| Compound | Space group | Method | Volume [Å³/atom] | observed |
|---|---|---|---|---|
| GaAl2AsSb2 | Cm | PET-MAD-S 1.6 (machine-learned potential) | 27.0 | - |
| 3R-CaGe2 | R-3m | PET-OMAD-S (machine-learned potential) | 23.4 | - |
| CaF2-type CoSi2 | - | optB88-vdW | 12.9 | volume = 12.87 Å³/atom (diffraction) |
| 2H-AgCoO2 | - | PET-OMat-S+D3(BJ) (machine-learned potential) | 10.9 | - |